First-principles data

- Al4Ge3 (space group P-4m2), no spin: r2SCAN formation energy 0.05 eV/atom
- FeHf4C3 (space group P6_3/mmc): r2SCAN formation energy -0.72 eV/atom
- Al6Ni7Na3O24 (space group Amm2): HSE06 formation energy -1.77 eV/atom
- IrHfAg2O5 (space group P1): r2SCAN formation energy -1.58 eV/atom
- LaNi6Cr7O18 (space group R-3): HSE06 formation energy -2.07 eV/atom
- SnCa2I3 (space group P-3m1): r2SCAN+rVV10 formation energy -1.52 eV/atom
- alpha-MnMoO4-type VCrO4: r2SCAN+U formation energy -2.35 eV/atom
- Mo3VNa2K2O12 (space group Fmmm): r2SCAN formation energy -2.26 eV/atom
- Cu3Si (space group Pm-3m), non-spin-polarized: r2SCAN formation energy -0.04 eV/atom; vs observed: Cu3Si (phase not stated): formation enthalpy = -13.6 kJ/mol, or -0.0352 eV/atom
- Hg2OS (space group P1): r2SCAN+rVV10 formation energy -0.55 eV/atom
- Nb2TaSe5 (space group P2_1/m), non-spin-polarized: r2SCAN+rVV10 formation energy -0.99 eV/atom
- HfLaSbO5 (space group P2): r2SCAN+rVV10 formation energy -3.10 eV/atom
- BiCuSb2 (space group P-3): r2SCAN+rVV10 formation energy 0.02 eV/atom
- ZnO, non-spin-polarized: r2SCAN+rVV10 formation energy -1.67 eV/atom; vs observed: ZnO (zincite, P63mc): formation enthalpy = -348 kJ/mol (298 K)
- VRuAlO5 (space group P2/c): r2SCAN+U formation energy -2.28 eV/atom
- FeKO2 (space group Cc): r2SCAN+U formation energy -1.80 eV/atom; vs observed: FeKO2 (Pbca): formation enthalpy = -691 kJ/mol (298 K, thermochemical tables)
- V3O4 (space group Fdd2): r2SCAN formation energy -2.53 eV/atom
- Tc3Sr2BaO9 (space group Imma): HSE06 formation energy -2.27 eV/atom
- HfInYTe5 (space group P2_1/m): r2SCAN+rVV10 formation energy -0.99 eV/atom
- AlSeF7 (space group Cc): r2SCAN formation energy -2.67 eV/atom
- VFeNiO4 (space group Imma): r2SCAN+U formation energy -1.81 eV/atom
- LaNa5O4 (space group Pmmn): r2SCAN0 formation energy -1.87 eV/atom
- GaInMn6Zr2Hf2 (space group P2): r2SCAN formation energy -0.26 eV/atom
- Ta5B2As (space group I4/mcm): r2SCAN formation energy -0.70 eV/atom
- AlGe2N3 (space group Pca2_1): r2SCAN formation energy -0.56 eV/atom
- Mg3CaTe4 (space group R-3m): r2SCAN+rVV10 formation energy -1.22 eV/atom
- NbZnN (space group Pnma): r2SCAN formation energy -0.46 eV/atom
- Al2ZnSrS5 (space group P2_1/c): r2SCAN formation energy -1.49 eV/atom
- Co3Se4 (space group C2/m): r2SCAN+rVV10 formation energy -0.32 eV/atom; vs observed: Co0.75Se (alloy, γ): formation enthalpy = -71.4 kJ/mol (873 K result recalculated to 298 K with estimated heat capacity, isopiestic vapour pressure)
- Bi2TeSe5 (space group P1): r2SCAN+rVV10 formation energy -0.26 eV/atom
- NbTi3As5 (space group Cc): r2SCAN+rVV10 formation energy -0.81 eV/atom
- Ta10MnCu8F60 (space group P-1): r2SCAN+U formation energy -3.01 eV/atom